DFT results

Li2Ni2O5Ti (space group C2/m, monoclinic) / DFT-r2SCAN / ΔH_f -2.17 eV/atom
LaNbO4 (space group P2_1/c, monoclinic) / DFT-r2SCAN / calculated E_g^dir 3.83 eV [lab value: LaNbO4 (C2/c): optical gap = 4.35 eV (from a fit that allows for excitons, at an unstated temperature, by diffuse reflectance, on a powder)]
Au2GeS4Sr (space group I222, orthorhombic) / DFT-PBE / m*_e along the lightest axis 0.31 mₑ / heaviest principal electron mass 0.58 mₑ / DOS effective mass of electrons m_de 0.38 mₑ / CB to CB+1 separation ΔE at the CBM k-point 1.69 eV / minimum CB to CB+1 separation ΔE_min around the CBM 1.41 eV / effective hole mass m_h* along the direction of smallest mass 0.53 mₑ
MgS2 (space group Pa-3, cubic), temperature: 300, doping: 20 / DFT-r2SCAN / n-type conductivity mass at 300 K and a doping level of 10²⁰ cm⁻³ 0.90 mₑ / complexity factor (n-type, 10²⁰ carriers/cm³, 300 K) 8.8 / maximum n-type power factor at 300 K (τ = 10 fs) 34.2 μW/(cm K²) / doping-optimised n-type power factor along the most favourable axis at 300 K for a 10 fs scattering time 34.2 μW/(cm K²) / n-type PF_best/PF_worst at 300 K and the optimal doping for the best axis 1.0 / inertial (conductivity) effective mass at 300 K with 10²⁰ holes/cm³ 1.10 mₑ
InGeSbO6 (space group P312) / DFT-HSE06 / calculated bandgap energy 3.63 eV
NaO8S2Sc (space group C2/m, monoclinic) / DD-r²SCANH / difference between the lowest direct and fundamental band gaps (E_dir − E_g) in DD-r2SCANH 0.00 eV
ClRbTl (space group Cmcm, orthorhombic) / r²SCAN+rVV10 / density 5.31 g/cm^3 / formation energy ΔE_cp relative to the most competing phases 102 meV atom⁻¹ / energy of cohesion 2.92 eV/atom / Fermi-level density of states 0.22 per eV per atom
2H-TaS2 (space group P63/mmc) / r²SCAN, from the Fermi surface / mean plasma energy ħω_p 3.08 eV [lab value: plasma energy = 2.98 eV (single crystal, in the basal plane, in-plane reflectivity)]